Crystal & Space group & System & Method & Remark & Result & observed \\
\hline
ZrSn$_3$Te$_5$Se$_3$ & P1 & - & rev-vdW-DF2 & doubtful: it includes the strain energy of another functional's geometry & E$_{form}$ -0.37 eV atom⁻¹ & - \\
Ge2Si & Imm2 & -1.5% uniaxial strain along [001] & GFN1-xTB (tight binding) & - & volume per atom 23.4 Å3/atom & - \\
In$_2$Si & I4/mcm & in the In$_2$Al lattice & HSE06 & - & computed band gap 0.00 eV & - \\
Mg$_2$Hg$_4$Se$_5$S & Cm & +1.5% equibiaxial strain in (100) & PBEsol & - & lowest optical phonon frequency at Γ (imaginary shown as negative) 24.09 cm^-1 & - \\
β-gallium selenide & P6$_3$/mmc & +0.75% strain applied along the [1$\bar{1}$00] axis & HSE06+D3 & - & computed direct band gap 1.867 eV; energy difference ΔE with respect to the unstrained lattice 0.766 meV atom⁻¹; applied uniaxial stress (σ > 0 for tension) 0.371 GPa & unstrained GaSe (P63/mmc): smallest direct gap 1.97 eV (powder, diffuse reflectance) \\
Cd$_6$S$_3$SeTe$_2$ & P3m1 & - & Stillinger-Weber (force field) & - & bulk modulus B 51 GPa & - \\
Fr$_2$Ag$_3$Cl$_5$ & C2/m & - & PET-MAD-S 1.6 (machine-learned potential) & - & E$_{form}$ -1.29 eV atom⁻¹ & - \\
ScAu$_4$Zn & P$\bar{1}$ & - & r²SCAN & - & computed band gap 0.00 eV & - \\
BaLu$_3$ & P4/mmm & - & PBEsol & - & elastic stiffness constant C$_{13}$ 21.74 GPa; elastic stiffness constant C$_{33}$ 48.26 GPa; elastic stiffness constant C$_{44}$ 20.59 GPa; isotropically averaged Drude plasma energy 3.621 eV; free-carrier plasma energy in the ab plane 4.090 eV; intraband plasma energy for polarisation parallel to the c axis 2.423 eV & - \\
Sr$_4$SiGeO$_8$ & F222 & +1.5% shear deformation between [100] and [001] & B3LYP & - & lowest optical phonon frequency at Γ (imaginary shown as negative) 74.63 cm^-1 & - \\
Zn$_2$HgO$_3$ & R$\bar{3}$m & - & HSE06 & - & effective mass of electrons 0.26 m_0 & - \\
Zn$_4$SeSPo$_2$ & I$\bar{4}$ & +3% strain applied along the [110] axis & HSE06 & - & volume per atom 26.6 Å3/atom & - \\